In3Pd2 in P-3m1, Fe_Pd, sublattice concentration 1/12 / optB88-vdW (remark: doubtful: it includes the strain energy of another functional's geometry) / ΔE_sub 1.74 eV
AlV3C2 in P6_3/mmc / r2SCAN+rVV10 / near-Fermi-level density of states (DOS, window half-width ≈ 0.4 eV) 0.472 states/eV per atom
AlTiRh3Ir3 in Fmmm / DFT (PBEsol) / incompressibility 283 GPa
Ti2Zr2C3 in C2/m, (0 0 1) slab, 10.5 Å thick layer / DFT (PBEsol) / surface energy σ 2.18 J m-2
In7P5As2 in P1, V_P⁰ (site 1 of 5), supercell of 28 atoms / DFT (r2SCAN) / calculated max. energy gap near EF 0.231 eV / calculated highest occupied to lowest unoccupied eigenvalue gap 0.000 eV
ZnV2O6 in Amm2 / PBEsol+U (remark: without LO-TO splitting) / highest Γ-point phonon frequency 1057 cm-1 [lab value: ZnV2O6 (C2/m): highest zone-centre phonon = 914 cm⁻¹ (powder, Raman)]
Ga3CoSc3Ge2 in P31m, Cu_Ge, sublattice concentration 1/6 / hybrid DFT (HSE06) (remark: doubtful: it includes the strain energy of another functional's geometry) / ΔE_sub 0.62 eV
ordered W0.5Mo0.5Al in P4mm, V_W⁰, 32-atom supercell, elemental reference states / MS0 (remark: doubtful: it includes the strain energy of another functional's geometry) / defect formation enthalpy ΔHf 2.80 eV
CaHe2ZrF6 in Fm-3m / r2SCAN+D3(BJ)-ATM / formation energy per atom -3.30 eV per atom
NpI3 in Cmcm, sheet, 2 layers / rVV10 / electron affinity χ 4.57 eV
In2Co2Y3La in Cm / PET-OMat-S (machine-learned potential) / formation energy per atom -0.30 eV per atom
PtK2TeSe in C2/m / DFT (PBEsol) (remark: doubtful) / effective mass of electrons 0.41 m_0
trigonal Se, Cu_Se, Cu doping level: 3.7% / hybrid DFT (HSE06) / calculated max. energy gap near EF 0.675 eV / calculated highest occupied to lowest unoccupied eigenvalue gap 0.000 eV [lab value: undoped Se (hexagonal, P3121): band gap = 1.74 eV (300 K)]
VInO4-V, Cd_V, sublattice concentration 1/4 / mBJ / total spin moment ms of the cell 3 μ_B / largest single-site spin moment (m_max) 0.781 μ_B
ordered W2SnTe0.5S3.5Se2 in P1, well-separated dopants / r2SCAN+SOC (remark: doubtful: it includes the strain energy of another functional's geometry) / binding energy Eb of the defect pair (negative for attraction) 0.245 eV
Al2Ru3Ti in P4/mmm, (1 1 0) slab, 8.5 Å thick layer / DFT (LDA) (remark: doubtful: it includes the strain energy of another functional's geometry) / surface energy σ 2.87 J m-2
φ-AgIn2 in I4/mcm, Ru substituting for In, 25% Ru / DFT (LDA) / near-Fermi-level density of states (DOS, window half-width ≈ 0.4 eV) 0.562 states/eV per atom
Y4PtIn3 in P4/mmm, (110) surface, 7.5 Å film / DFT (PBEsol) / calculated VBM–CBM gap 0.00 eV
Al3Pt2Sr2 in C2/m, (1 0 0) slab, 14.6 Å thick layer / DFT (r2SCAN) / E_vac − EF 2.99 eV
Na2Ge3P3 in P-1, Mg_Na (12-fold site), sublattice concentration 1/8 / hybrid DFT (HSE06) / ΔE_sub 1.44 eV
MgTeMoO6, sheet / DFT (r2SCAN) / electron affinity χ 4.74 eV
PtIrGe2 in P2_1/m / DFT (r2SCAN) / near-Fermi-level density of states (DOS, window half-width ≈ 0.2 eV) 0.151 states/eV per atom
Zr4AgZn in P4/mmm, (110) surface, 9.2 Å film / BEEF-vdW (remark: doubtful: it includes the strain energy of another functional's geometry) / surface energy σ 1.71 J m-2
NiSrSi3 in I4mm, (1 0 0) slab, 10.4 Å thick layer / DFT (PBEsol) / near-Fermi-level density of states (DOS, window half-width ≈ 0.2 eV) 0.421 states/eV per atom